Calculated properties

* CoTiTeO₆ (space group P3̄1c, #163), 600 K: r²SCAN+U κ_L,a 3.5 W/mK, b-direction phonon thermal conductivity k_ph 3.5 W/mK, κ_L,c 2.9 W/mK
* Ca₃Te₂Se (space group Immm, #71), 300 K: r²SCAN+rVV10 κ_L,a 6.5 W/mK, b-direction phonon thermal conductivity k_ph 8.2 W/mK, κ_L,c 6.3 W/mK
* CaPdIrO₆ (space group P3̄1c, #163), 600 K: DFT (r2SCAN) lattice heat conductivity 4.7 W/mK, isotopically pure lattice thermal conductivity 4.7 W/mK, phonon thermal conductivity for a grain size of 100 nm 3.8 W/mK, thermal diffusivity due to phonons 1.6 mm²/s, volumetric heat capacity at constant volume 2.98 MJ/(m³ K), heat-capacity-weighted mean anharmonic linewidth relative to frequency (%) 2.0
* Ce₂AuP₂O (space group P1̄, #2), 300 K: DFT (r2SCAN) κ_L,a 4.3 W/mK, b-direction phonon thermal conductivity k_ph 2.6 W/mK, κ_L,c 2.0 W/mK
* Sr₆Co₅O₁₅ (space group C2, #5), 600 K: r²SCAN+U κ_L,a 2.5 W/mK, b-direction phonon thermal conductivity k_ph 1.1 W/mK, κ_L,c 1.9 W/mK
* CeHf7O16 (space group P-1), at 300 K: DFT (r2SCAN) lattice heat conductivity 5.0 W/mK, isotopically pure lattice thermal conductivity 5.0 W/mK, phonon thermal conductivity for a grain size of 100 nm 3.8 W/mK, thermal diffusivity due to phonons 1.9 mm²/s, volumetric heat capacity at constant volume 2.67 MJ/(m³ K), heat-capacity-weighted mean anharmonic linewidth relative to frequency (%) 1.9
* BaCa(SeO₄)₂ (space group R3̄, #148), 300 K: DFT (r2SCAN) lattice heat conductivity 1.6 W/mK, isotopically pure lattice thermal conductivity 1.6 W/mK, phonon thermal conductivity for a grain size of 100 nm 1.4 W/mK, thermal diffusivity due to phonons 0.78 mm²/s, volumetric heat capacity at constant volume 2.06 MJ/(m³ K), heat-capacity-weighted mean anharmonic linewidth relative to frequency (%) 4.0
* MgMn₂SnO₆ (space group R3, #146), 600 K: r²SCAN+U lattice heat conductivity 3.8 W/mK, isotopically pure lattice thermal conductivity 3.8 W/mK, phonon thermal conductivity for a grain size of 100 nm 2.8 W/mK, thermal diffusivity due to phonons 1.1 mm²/s, volumetric heat capacity at constant volume 3.55 MJ/(m³ K), heat-capacity-weighted mean anharmonic linewidth relative to frequency (%) 3.4
* Li₂PdP₂O₇ (space group Imma, #74), 600 K: DFT (r2SCAN) κ_L,a 2.2 W/mK, b-direction phonon thermal conductivity k_ph 3.3 W/mK, κ_L,c 1.7 W/mK
* κ-gallia (space group Pna2₁, #33), 600 K: DFT (r2SCAN) κ_L,a 2.4 W/mK, b-direction phonon thermal conductivity k_ph 2.0 W/mK, κ_L,c 1.6 W/mK
* Ba₃Ti₂O₇ (space group Fmm2, #42), 300 K: DFT (r2SCAN) κ_L,a 5.0 W/mK, b-direction phonon thermal conductivity k_ph 2.8 W/mK, κ_L,c 4.4 W/mK
* MgSiTeO₆ (space group P3̄1c, #163), 600 K: DFT (r2SCAN) lattice heat conductivity 7.1 W/mK, isotopically pure lattice thermal conductivity 7.2 W/mK, phonon thermal conductivity for a grain size of 100 nm 5.4 W/mK, thermal diffusivity due to phonons 2.0 mm²/s, volumetric heat capacity at constant volume 3.59 MJ/(m³ K), heat-capacity-weighted mean anharmonic linewidth relative to frequency (%) 2.3
* manganese metatitanate-II, 300 K: r²SCAN+U lattice heat conductivity 7.5 W/mK, isotopically pure lattice thermal conductivity 7.5 W/mK, phonon thermal conductivity for a grain size of 100 nm 5.0 W/mK, thermal diffusivity due to phonons 2.5 mm²/s, volumetric heat capacity at constant volume 2.99 MJ/(m³ K), heat-capacity-weighted mean anharmonic linewidth relative to frequency (%) 2.3
* ScSnF₇ (space group P2₁/c, #14), 300 K: DFT (r2SCAN) κ_L,a 1.8 W/mK, b-direction phonon thermal conductivity k_ph 2.1 W/mK, κ_L,c 2.0 W/mK
* WMo₃Te₄S₄ (space group P6̄m2, #187), 300 K: r²SCAN+rVV10 (remark: metallic, and in good metals electrons carry most of the heat; the lattice part leaves out scattering by electrons, so may be too high) lattice heat conductivity 35 W/mK, isotopically pure lattice thermal conductivity 41 W/mK, phonon thermal conductivity for a grain size of 100 nm 15 W/mK, thermal diffusivity due to phonons 20 mm²/s, volumetric heat capacity at constant volume 1.74 MJ/(m³ K), heat-capacity-weighted mean anharmonic linewidth relative to frequency (%) 0.35
* GdTa₃O₉ (space group C2/m, #12), 300 K: DFT (r2SCAN) lattice heat conductivity 4.6 W/mK, isotopically pure lattice thermal conductivity 4.6 W/mK, phonon thermal conductivity for a grain size of 100 nm 3.4 W/mK, thermal diffusivity due to phonons 1.7 mm²/s, volumetric heat capacity at constant volume 2.67 MJ/(m³ K), heat-capacity-weighted mean anharmonic linewidth relative to frequency (%) 2.6
* Rb5LiNiSi2O8 (space group C2/c), at 300 K: r²SCAN+U lattice heat conductivity 0.85 W/mK, isotopically pure lattice thermal conductivity 0.86 W/mK, phonon thermal conductivity for a grain size of 100 nm 0.82 W/mK, thermal diffusivity due to phonons 0.47 mm²/s, volumetric heat capacity at constant volume 1.81 MJ/(m³ K), heat-capacity-weighted mean anharmonic linewidth relative to frequency (%) 4.9
* BaTa2O6 (space group C2/m), at 600 K: DFT (r2SCAN) κ_L,a 2.2 W/mK, b-direction phonon thermal conductivity k_ph 3.6 W/mK, κ_L,c 1.6 W/mK
* Sb₂Se₃ (antimony(III) selenide) (space group P2₁/c, #14), 300 K: r²SCAN+rVV10 lattice heat conductivity 1.2 W/mK, isotopically pure lattice thermal conductivity 1.2 W/mK, phonon thermal conductivity for a grain size of 100 nm 0.92 W/mK, thermal diffusivity due to phonons 0.85 mm²/s, volumetric heat capacity at constant volume 1.40 MJ/(m³ K), heat-capacity-weighted mean anharmonic linewidth relative to frequency (%) 1.9 [measured: Sb2Se3 (Pnma): thermal conductivity 1 W/(m K) (300 K)]
* CuScF5 (space group C2/c), at 300 K: DFT (r2SCAN) κ_L,a 5.0 W/mK, b-direction phonon thermal conductivity k_ph 2.2 W/mK, κ_L,c 4.1 W/mK
* Sr₂DyRuO₆ (space group P2₁/c, #14), 300 K: DFT (r2SCAN) lattice heat conductivity 3.2 W/mK, isotopically pure lattice thermal conductivity 3.2 W/mK, phonon thermal conductivity for a grain size of 100 nm 2.4 W/mK, thermal diffusivity due to phonons 1.3 mm²/s, volumetric heat capacity at constant volume 2.47 MJ/(m³ K), heat-capacity-weighted mean anharmonic linewidth relative to frequency (%) 2.8
* Cu₂MnGeS₄ (space group I4̄2m, #121), 600 K: DFT (r2SCAN) κ_L,a 3.0 W/mK, b-direction phonon thermal conductivity k_ph 3.0 W/mK, κ_L,c 2.8 W/mK
* MgZn₂TeO₆ (space group C2/c, #15), 600 K: DFT (r2SCAN) lattice heat conductivity 5.5 W/mK, isotopically pure lattice thermal conductivity 5.5 W/mK, phonon thermal conductivity for a grain size of 100 nm 3.6 W/mK, thermal diffusivity due to phonons 1.6 mm²/s, volumetric heat capacity at constant volume 3.34 MJ/(m³ K), heat-capacity-weighted mean anharmonic linewidth relative to frequency (%) 3.2
* MgSnAsP (space group I2₁2₁2₁, #24), 600 K: r²SCAN+rVV10 lattice heat conductivity 5.7 W/mK, isotopically pure lattice thermal conductivity 5.8 W/mK, phonon thermal conductivity for a grain size of 100 nm 3.0 W/mK, thermal diffusivity due to phonons 3.7 mm²/s, volumetric heat capacity at constant volume 1.55 MJ/(m³ K), heat-capacity-weighted mean anharmonic linewidth relative to frequency (%) 2.0
* K₂PdS₂ (space group Immm, #71), 300 K: DFT (r2SCAN) κ_L,a 7.0 W/mK, b-direction phonon thermal conductivity k_ph 1.9 W/mK, κ_L,c 1.9 W/mK
* Dy₃CuSiS₇ (space group P6₃, #173), 300 K: DFT (r2SCAN) lattice heat conductivity 2.1 W/mK, isotopically pure lattice thermal conductivity 2.1 W/mK, phonon thermal conductivity for a grain size of 100 nm 1.4 W/mK, thermal diffusivity due to phonons 1.1 mm²/s, volumetric heat capacity at constant volume 1.85 MJ/(m³ K), heat-capacity-weighted mean anharmonic linewidth relative to frequency (%) 1.7
* Gd2Mo3O12 (space group C2/c), at 300 K: DFT (r2SCAN) κ_L,a 0.92 W/mK, b-direction phonon thermal conductivity k_ph 1.1 W/mK, κ_L,c 0.93 W/mK
* Ca₂TeO₅ (space group C2/c, #15), 300 K: DFT (r2SCAN) κ_L,a 4.4 W/mK, b-direction phonon thermal conductivity k_ph 4.3 W/mK, κ_L,c 6.0 W/mK
* MnNb₂O₆ (manganese(II) niobate) (space group Pbcn, #60), 300 K: r²SCAN+U κ_L,a 4.3 W/mK, b-direction phonon thermal conductivity k_ph 4.5 W/mK, κ_L,c 7.2 W/mK
* NaLi2PO4 (space group Pnma), at 300 K: DFT (r2SCAN) lattice heat conductivity 4.7 W/mK, isotopically pure lattice thermal conductivity 4.7 W/mK, phonon thermal conductivity for a grain size of 100 nm 3.6 W/mK, thermal diffusivity due to phonons 1.7 mm²/s, volumetric heat capacity at constant volume 2.68 MJ/(m³ K), heat-capacity-weighted mean anharmonic linewidth relative to frequency (%) 2.5
* BaAu2SnSeS3 (space group P1), at 300 K: r²SCAN+rVV10 lattice heat conductivity 0.94 W/mK, isotopically pure lattice thermal conductivity 0.94 W/mK, phonon thermal conductivity for a grain size of 100 nm 0.74 W/mK, thermal diffusivity due to phonons 0.64 mm²/s, volumetric heat capacity at constant volume 1.46 MJ/(m³ K), heat-capacity-weighted mean anharmonic linewidth relative to frequency (%) 3.2
* Cd₂SnAs₄ (space group Pnma, #62), 600 K: r²SCAN+rVV10 κ_L,a 0.99 W/mK, b-direction phonon thermal conductivity k_ph 1.5 W/mK, κ_L,c 1.3 W/mK